{"formula": "cinnabar (HgS)", "sg": "P3_221", "case": "(0001)-plane biaxial strain: -2%", "xc": "revPBE+D3(BJ)", "volume [Å^3/atom]": 22.3, "experiment": "unstrained HgS (P3221): volume = 23.55 Å³/atom (diffraction)"}
{"formula": "HgZnSTe", "sg": "R3m", "case": "at 6 GPa", "xc": "PBE", "volume [Å^3/atom]": 25.3}
{"formula": "Y3Cr5GeO14", "sg": "P3", "xc": "PBE+U", "volume [Å^3/atom]": 12.4}
{"formula": "Pt6TiSi6", "sg": "P6/mmm", "case": "under 10 GPa pressure", "xc": "SCAN", "volume [Å^3/atom]": 14.2}